DFT (PBEsol) gives PdFeCo3Ni3 [P4mm] (remark: doubtful: it includes the strain energy of another functional's geometry) a formation energy of 0.0 eV per atom.
TPSS predicts that La2FeAlO6 [R-3] (remark: doubtful: it includes the strain energy of another functional's geometry) has a formation energy of -2.9 eV per atom.
DFT-LDA predicts that Hf2PtCu [P4/mmm] (remark: doubtful: it includes the strain energy of another functional's geometry) has a formation energy of -0.5 eV per atom.
rVV10 gives Ga2NP [P-6m2] a formation energy of 0.3 eV per atom.
rev-vdW-DF2 gives CuSnZnO3 [P4mm] a formation energy of -1.0 eV per atom.
DFT (PBEsol) gives InB5N3Sb3 [C2] (remark: doubtful: it includes the strain energy of another functional's geometry) a formation energy of 0.2 eV per atom.
MACE-MPA-0 (machine-learned potential) gives Al4PN3 [P-43m] a formation energy of -1.0 eV per atom.
r²SCAN+D3(BJ) gives La5Sb3 [P6_3/mcm] (remark: doubtful: it includes the strain energy of another functional's geometry) a formation energy of -1.2 eV per atom. As measured, La5Sb3 (P63/mcm) has a formation enthalpy of -1.106 eV/atom (300 K, direct-reaction isoperibol calorimetry).
DFT (PBE) gives MgCdInGa3O8 [R3m] (remark: doubtful: it includes the strain energy of another functional's geometry) a formation energy of -1.8 eV per atom.
DFT (PBEsol) predicts that TiNbRu2 [P4/mmm] has a formation energy of -0.4 eV per atom.
r²SCAN+D3(BJ) predicts that W2Hf2S7Se [Pm] has a formation energy of -1.1 eV per atom.
DFT-LDA predicts that Al2NP [P-3m1] (remark: doubtful: it includes the strain energy of another functional's geometry) has a formation energy of -0.5 eV per atom.
DFT (PBEsol) gives Pb2SnTiO6 [Amm2] a formation energy of -1.9 eV per atom.
DFT (PBE) predicts that LaCoAl2 [Cmmm] has a formation energy of -0.4 eV per atom.
DFT (PBEsol) predicts that In3Al2Sb5 [Imm2] has a formation energy of -0.1 eV per atom.
r2SCAN meta-GGA predicts that Y2InGaO6 [P-6m2] (remark: doubtful: it includes the strain energy of another functional's geometry) has a formation energy of -2.9 eV per atom.